Simulation summary

With revPBE, we obtain for an isolated sheet of SnSe (ε_biax = -2% in plane) (remark: doubtful: the cell's symmetry or starting geometry may have kept it from a lower structure) a calculated min. direct gap of 0.812 eV. Calculations on Hf2N2O (space group I4/mmm) with DFT (PBEsol) yield a bulk modulus of 170 GPa. With PBEsol+D3(BJ), we obtain for SnSi7C8 (space group P3m1) a me* of 0.38 m₀. With DFT (PBEsol), we obtain for Hf3ZrO8 (space group P-42m) (+0.5% isotropic strain within the (001) plane) (remark: doubtful) a shortest O–X distance (X in the first shell) of 2.052 Å. With DFT (PBE), we obtain for AgNaO (space group P4/nmm) an E_f of -0.6 eV per atom. With PBEsol+D3(BJ)-ATM, we obtain for KLaHf2O6 (space group P4/mmm) (P = 3 GPa) a calculated min. direct gap of 3.550 eV. With DFT (LDA), we obtain for post-perovskite CaIrO3 (+1% isotropic strain within the (001) plane) a mean density of states in a window of roughly ±0.2 eV centred on EF of 0.738 states/eV per atom and a max. atomic spin moment ms of 0.001 Bohr magnetons. Calculations on BaBrI (space group F-43m) (constrained to the BaClI lattice) with PET-MAD-S 1.6 (machine-learned potential) (remark: without LO-TO splitting) yield a highest optical phonon frequency at Γ of 104 cm⁻¹. With PET-OMAD-S+D3(BJ) (machine-learned potential), we obtain for CuPt-ordered InGaSb2 (space group R3m) (at 1 GPa) a volume per atom of 30 Å³/atom. Calculations on Hf2TiVO8 (space group Cm) with DFT (PBEsol) (remark: doubtful) yield a harmonic average of the effective mass of holes over crystal directions of 5.186 m₀. Calculations on Sc2InGaSe6 (space group R3) with DFT (PBEsol) (remark: without LO-TO splitting) yield a highest optical phonon frequency at Γ of 249 cm⁻¹. With PBE+D3(BJ), we obtain for Bi2TeI (space group R-3m) (+1.5% isotropic strain within the (0001) plane) an elastic strain energy of 2.404 meV per atom and an avg. in-plane stress (+ = tension) of 0.685 GPa. Calculations on Ge2Sc2Se5 (space group P-3m1) with PBE+rVV10L (remark: doubtful: it includes the strain energy of another functional's geometry) yield an E_f of -1.0 eV per atom. Calculations on half-Heusler YNiSb with DFT (PBEsol) (remark: doubtful: the gap is so narrow that the bands may be inverted) yield a harmonic average of the effective mass of holes over crystal directions of 0.257 m₀. With DFT (LDA), we obtain for La2In (space group P6_3/mmc) a mean density of states in a window of roughly ±0.2 eV centred on EF of 1.611 states/eV per atom. Calculations on an isolated sheet of Sn2Ge2SeTe3 (ε_biax = -0.8% in plane) with DFT (LDA) yield an elastic strain energy of 1.102 meV per atom and a mean in-plane 2D stress (positive = tensile) of -0.984 N/m. Experimentally, Na2CO3 (C2/m) has a highest zone-centre phonon of 1425 cm⁻¹ (film, 80 K, infrared absorption). Calculations on Na2CO3 (space group C2/m) (+1.2% biaxial strain in the (001) plane) with DFT (PBE) (remark: without LO-TO splitting) yield a highest optical phonon frequency at Γ of 1396 cm⁻¹. Calculations on CuPt-ordered InGaAs2 (-0.5% isotropic strain within the (0001) plane) with PET-OMAD-S (machine-learned potential) yield an elastic strain energy of 0.525 meV per atom and an avg. in-plane stress (+ = tension) of -0.634 GPa. Calculations on Li2Al2SiGe3O12 (space group P1) with MACE-MPA-0 (machine-learned potential) yield an E_f of -2.4 eV per atom. Calculations on W2Mo (space group Cmme) (+1.2% isotropic strain within the (001) plane) with EAM (force field) yield an elastic strain energy of 7.208 meV per atom and an avg. in-plane stress (+ = tension) of 5.951 GPa. Experimentally, Si3N4 (Fd-3m) has a band gap of 4.85 eV (powder, soft X-ray emission and absorption). Calculations on β-Si3N4 (space group P6_3/m) with HSE06@PBE yield a calculated min. direct gap of 6.051 eV. Calculations on InVTe2Se2 (space group P-6m2) with PBE+D3(BJ) yield a calculated bandgap energy of 0.0 eV. With DFT (r2SCAN), we obtain for CdGe2Te3 (space group P-3m1) (remark: doubtful) a mean density of states in a window of roughly ±0.2 eV centred on EF of 0.064 states/eV per atom. With optB88-vdW, we obtain for CoIrSi4 (space group P4/mmm) a mean density of states in a window of roughly ±0.2 eV centred on EF of 0.363 states/eV per atom. With DFT (PBE), we obtain for Cu2ZnO4 (space group I41/amd) (remark: doubtful: it includes the strain energy of another functional's geometry) an E_f of -0.7 eV per atom. Calculations on InBiGaAlSb4 (space group Aem2) (-3% isotropic strain within the (100) plane) with DFT (PBEsol) yield a mean density of states in a window of roughly ±0.4 eV centred on EF of 0.283 states/eV per atom, an elastic strain energy of 10.34 meV per atom and an avg. in-plane stress (+ = tension) of -1.412 GPa. With revTPSS, we obtain for MgPbGe2N4 (space group Cm) (at 4 GPa) a me* of 0.56 m₀. With DFT (PBEsol), we obtain for rhombohedral NiS (-1% isotropic strain within the (0001) plane) an out-of-plane strain normal to (0001) of 0.780 %. Calculations on Y3InGa2N6 (space group P3m1) with DFT (PBEsol) yield a me* of 0.19 m₀. Calculations on LiOs2CuO6 (space group R32) with MACE-MPA-0 (machine-learned potential) yield a bulk modulus of 193 GPa. With MACE-MPA-0 (machine-learned potential), we obtain for CuGaSe2 (space group I4_1/amd) a relative total energy (I-42d phase taken as zero) of 239.3 meV per atom. With rVV10, we obtain for VFeP2S6 (space group C2) (P = 2 GPa) a magnetic moment of 0.1 μ_B/atom.